GGA-PBEsol predicts that As substituting for Sb in BaSb2B2O7 (R32) (1 in 8) has a computed maximum bandgap in the neighbourhood of the Fermi energy of 2.541 eV and a computed occupied-unoccupied gap of 2.541 eV.

In the lab, In2S3 (beta, tetragonal, I41/amd) shows a band gap of 2.0 eV (single crystal, optical absorption). HISS predicts that indium(III) sulfide (P-1) has a computed maximum bandgap in the neighbourhood of the Fermi energy of 2.720 eV and a computed occupied-unoccupied gap of 2.720 eV.

GW (G0W0 from HSE06) gives the point defect V_P⁰ (site 1 of 2) in B3P2As (P3m1) (supercell of 24 atoms) (remark: doubtful: the cell, or its vacuum, may be too small for this result) a computed maximum bandgap in the neighbourhood of the Fermi energy of 1.648 eV and a computed occupied-unoccupied gap of 1.648 eV.

Experimentally, undoped GeS (Pnma) has a band gap of 1.6 eV. r2SCAN+rVV10 gives the point defect Nb_Ge in orthorhombic germanium monosulfide (1/16 substitution) a computed maximum bandgap in the neighbourhood of the Fermi energy of 0.427 eV and a computed occupied-unoccupied gap of 0.427 eV.

Measurements on undoped ZrSiO4 (body-centred tetragonal, I41/amd) find a band gap of 6.5 eV (approximate). HSE gives the point defect Ru_Si in zircon (ZrSiO4) (1/8 substitution) (remark: doubtful) a computed maximum bandgap in the neighbourhood of the Fermi energy of 1.915 eV.

Experiment gives ZnSiP2 (I-42d) a band gap of 2.1 eV (chalcopyrite). GW (G0W0 from r2SCAN) predicts that chalcopyrite ZnSiP2 (I-42d) has a computed maximum bandgap in the neighbourhood of the Fermi energy of 1.946 eV and a computed occupied-unoccupied gap of 1.946 eV.

HSE06+SOC predicts that the point defect P_S (site 1 of 2) in GaAlS3 (R32) (1/24 substitution) has a computed maximum bandgap in the neighbourhood of the Fermi energy of 1.119 eV, a computed occupied-unoccupied gap of 1.119 eV, a net magnetic moment of the simulation cell (spin only) of 1 μB, a maximum site-projected spin moment of 0.294 μB and a largest orbital moment magnitude on any atom of 0.002 μB.

HISS predicts that lithium aluminum telluride (I-42d) has a computed maximum bandgap in the neighbourhood of the Fermi energy of 3.354 eV and a computed occupied-unoccupied gap of 3.354 eV.

GW (G0W0 from r2SCAN) gives Rb2CaCl2I2 (I4/mmm) a computed maximum bandgap in the neighbourhood of the Fermi energy of 6.594 eV and a computed occupied-unoccupied gap of 6.594 eV.

DD-RSH-CAM predicts that the point defect P_S in InGaSSe (C2/m) (1/6 substitution) has a computed maximum bandgap in the neighbourhood of the Fermi energy of 1.344 eV and a computed occupied-unoccupied gap of 0.000 eV.

When Ga0.25Al0.75As (alloy, F-43m) is measured, the band gap is 2.0 eV (300 K, indirect, Schottky barrier photoresponse). r2SCAN0 gives GaAl3As4 (Cm) a computed maximum bandgap in the neighbourhood of the Fermi energy of 2.952 eV and a computed occupied-unoccupied gap of 2.952 eV.

Measurements on undoped BeSe (adamantine, F-43m) find a band gap of 4.3 eV (300 K). OFR2 gives the point defect Bi_Be in zinc-blende beryllium selenide (1/27 substitution) a computed maximum bandgap in the neighbourhood of the Fermi energy of 1.498 eV and a computed occupied-unoccupied gap of 0.000 eV.

r2SCAN+D3(BJ)-ATM gives CdZn2S2Se (Cm) a computed maximum bandgap in the neighbourhood of the Fermi energy of 1.784 eV and a computed occupied-unoccupied gap of 1.784 eV.

HSE gives Ag3PTe4 (Pmn2_1) (remark: doubtful) a computed maximum bandgap in the neighbourhood of the Fermi energy of 0.752 eV.

HSE gives the point defect O_N (site 7 of 8) in YSc4In3N8 (Cm) (1/16 substitution) a computed maximum bandgap in the neighbourhood of the Fermi energy of 2.252 eV and a computed occupied-unoccupied gap of 0.000 eV.

DD-r2SCANH gives the point defect Te_Cd⁰ (site 2 of 3) in Cd5ZnSe5Te (P3) (supercell of 36 atoms) a computed maximum bandgap in the neighbourhood of the Fermi energy of 1.744 eV and a computed occupied-unoccupied gap of 1.744 eV.

PBE0-1/3 gives MgAc2O4 (I4/mmm) a computed maximum bandgap in the neighbourhood of the Fermi energy of 5.287 eV and a computed occupied-unoccupied gap of 5.287 eV.

HSE gives a neutral Se vacancy (next to 1 Ag) in CaLaAgSe3 (P21/m) (24-atom cell) a computed maximum bandgap in the neighbourhood of the Fermi energy of 1.208 eV and a computed occupied-unoccupied gap of 1.208 eV.

As measured, undoped SiO2 (hexagonal, P3121) has a band gap of 8.9 eV (direct). LAK predicts that the point defect Cd_Si in alpha-quartz silica (1/18 substitution) has a computed maximum bandgap in the neighbourhood of the Fermi energy of 5.049 eV and a computed occupied-unoccupied gap of 0.349 eV.

HSE gives NaIn2GaI4 (P2/m) a computed maximum bandgap in the neighbourhood of the Fermi energy of 1.583 eV and a computed occupied-unoccupied gap of 1.583 eV.

In experiments on undoped LiNbO3 (trigonal, R3c), the band gap is 4.0 eV. GGA-PBEsol predicts that the point defect K_Li in ilmenite lithium niobate (1/8 substitution) has a computed maximum bandgap in the neighbourhood of the Fermi energy of 3.961 eV and a computed occupied-unoccupied gap of 3.961 eV.

DSH gives the point defect V_As⁰ in ThCdNAs (R-3m) (supercell of 32 atoms) (remark: doubtful) a computed maximum bandgap in the neighbourhood of the Fermi energy of 0.433 eV, a net magnetic moment of the simulation cell (spin only) of 0.500 μB and a maximum site-projected spin moment of 0.044 μB.

r2SCAN+rVV10 gives the point defect S_Sb (7-fold site) in Ba5Sb4 (P2_1/c) (1/16 substitution) a computed maximum bandgap in the neighbourhood of the Fermi energy of 0.279 eV and a computed occupied-unoccupied gap of 0.279 eV.

evGW@r2SCAN predicts that InGa7AsP7 (Pm) (well-separated dopants) has a computed maximum bandgap in the neighbourhood of the Fermi energy of 1.981 eV and a computed occupied-unoccupied gap of 1.981 eV.

DD-r2SCANH gives Cd4Zn2S5Se (P3m1) a computed maximum bandgap in the neighbourhood of the Fermi energy of 1.990 eV and a computed occupied-unoccupied gap of 1.990 eV.

DD-RSH-CAM predicts that the point defect I_Te in Cu3NbS2Te2 (Cmm2) (1/8 substitution) (remark: doubtful) has a computed maximum bandgap in the neighbourhood of the Fermi energy of 1.002 eV.

In the lab, undoped Li3TaO4 (C2/c) shows a smallest direct gap of 4.85 eV (diffuse reflectance). LDA predicts that the point defect P_O (site 4 of 4) in β-lithium orthotantalate (1/16 substitution) has a computed maximum bandgap in the neighbourhood of the Fermi energy of 1.557 eV and a computed occupied-unoccupied gap of 0.000 eV.

HSE predicts that the point defect Al_Sb⁰ in Ga3AlP3Sb (Pmm2) (supercell of 32 atoms) has a computed maximum bandgap in the neighbourhood of the Fermi energy of 0.488 eV, a computed occupied-unoccupied gap of 0.000 eV and a maximum site-projected spin moment of 0.000 μB.

HISS predicts that the point defect Co_V in vanadium monoselenide (Cmcm) (1/16 substitution) (remark: doubtful) has a computed maximum bandgap in the neighbourhood of the Fermi energy of 2.997 eV.

M06-SX predicts that a neutral Si vacancy in SrCaSiO4 (P21/m) (28-atom cell) has a computed maximum bandgap in the neighbourhood of the Fermi energy of 5.043 eV and a computed occupied-unoccupied gap of 5.043 eV.

r²SCAN predicts that a neutral Sb-on-P antisite in Al5PSb4 (Imm2) (70-atom cell) has a computed maximum bandgap in the neighbourhood of the Fermi energy of 1.148 eV and a computed occupied-unoccupied gap of 1.148 eV.

HSE predicts that Y substituting for In in wolframite-type InVO4 (P2/c) (1 in 4) has a computed maximum bandgap in the neighbourhood of the Fermi energy of 3.255 eV and a computed occupied-unoccupied gap of 3.255 eV.